Formula & Space group & System & Method & Remark & Result & lab value \\
\hline
NaSbO3 & P4/mbm & 8 GPa & HSE06@PBE & - & calculated direct band gap 3.856 eV & NaSbO3 (ilmenite, R-3) at ambient pressure: band gap = 3.6 eV \\
ZrPt2SeTe5 & P3m1 & - & PBE+D3(BJ) & - & atomic volume 25 Å³ per atom & - \\
In3GaTeSe3 & Cm & - & PBE+D3(BJ) & - & directionally averaged hole effective mass (harmonic mean) 0.114 m0 & - \\
Ba2TaSnO6 & P4/mmm & +3.6% biaxial strain in the (001) plane & SevenNet-l3i5 (machine-learned potential) & - & atomic volume 16 Å³ per atom & - \\
CuBiTe2 & R3m & - & GGA-PBE & - & atomic volume 34 Å³ per atom & - \\
AuCu4 & R-3m & - & GGA-PBE & - & density of states within about 0.2 eV of the Fermi energy 0.320 states/eV per atom & - \\
Ta2NbWC4 & P-6m2 & (0001) biaxial strain, ε∥ = -3%, ε⊥ = 0 & GGA-PBE & - & density of states within about 0.2 eV of the Fermi energy 0.607 states/eV per atom & - \\
Sn4S5Se2Te & Cm & (001) biaxial strain, ε = +1.5% & LDA & - & calculated electronic band gap 0.0 eV & - \\
Mn3SnN & R-3m & - & GGA-PBE & - & density of states within about 0.4 eV of the Fermi energy 0.678 states/eV per atom; maximum local spin moment 2.637 Bohr magnetons & Mn3SnN (T1 tetragonal (c/a > 1)): ordered moment = 3.5 μB (for Mn, Mn(III) site, approximate, preliminary data, neutron diffraction) \\
CsKPtF6 & F-43m & - & LDA & doubtful & directionally averaged hole effective mass (harmonic mean) 6.589 m0 & - \\
CaHg5 & P6/mmm & - & PET-OMAD-S (machine-learned potential) & - & atomic volume 25 Å³ per atom & - \\
WMoO6 & Pm & +3% biaxial strain in the (001) plane, other dimensions held & PBE0@PBE & - & calculated direct band gap 5.022 eV & - \\
Lu2CoIn3 & P63/mmc & - & MACE-MPA-0 (machine-learned potential) & - & c44 43.48 GPa & - \\
cubic double perovskite Ba2BiTaO6 & - & ε_[001] = -0.75%, uniaxial & HSE06@PBE & - & calculated direct band gap 3.829 eV & Ba2BiTaO6 (R-3): band gap = 3.2 eV (film, 40 nm, optical absorption) \\
Zr3O & P6322 & -1.5% uniaxial strain along [11-20] & GGA-PBE & - & atomic volume 18 Å³ per atom & unstrained Zr3O (R-3c): volume = 17.83 Å³/atom (diffraction) \\
HfGeSi2O8 & Pm & +3% biaxial strain in the (010) plane, other dimensions held & GGA-PBEsol & - & electron effective mass m* 0.47 m0 & - \\
FePtCo6 & P4/mmm & - & SevenNet-l3i5 (machine-learned potential) & without LO-TO splitting & ω_max(Γ) 260 1/cm & - \\
PtAg & P63/mmc & - & PET-OMat-S (machine-learned potential) & - & compression modulus 158 GPa & - \\
TiO2 & P6422 & (0001) biaxial strain, ε = -3% & Buckingham (force field) & - & atomic volume 21 Å³ per atom & unstrained TiO2 (P42/mnm): volume = 10.41 Å³/atom (diffraction) \\
TaMoCo3Ni3 & Pm & - & GGA-PBE & - & a-axis lattice constant 5.094 angstrom; b lattice parameter 4.157 angstrom; unit-cell parameter c 5.138 angstrom; ρ_calc 10.99 g cm⁻³; mean nearest-neighbour distance 2.497 angstrom; cell angle beta (conventional cell) 119.0 ° & - \\
TaTiCN & P4/mmm & - & LDA & - & E_form -1.3 eV per atom & - \\
orthorhombic SiSe2 & Ibam & - & GW (G₀W₀@PBEsol) & - & calculated electronic band gap 3.1 eV & SiSe2 (phase not stated): band gap = 2.4 eV \\
Mg2SSe & P-4m2 & -2% biaxial strain in the (001) plane & GGA-PBEsol & - & softest optical mode frequency at q = 0 (negative if unstable) 90.31 1/cm; mean high-frequency relative permittivity 4.473; isotropically averaged refractive index n(λ → ∞) 2.115; birefringence (ne − no) 0.007 & - \\
LaVMo2 & P2/m & - & GGA-PBEsol & - & E_form 0.5 eV per atom & - \\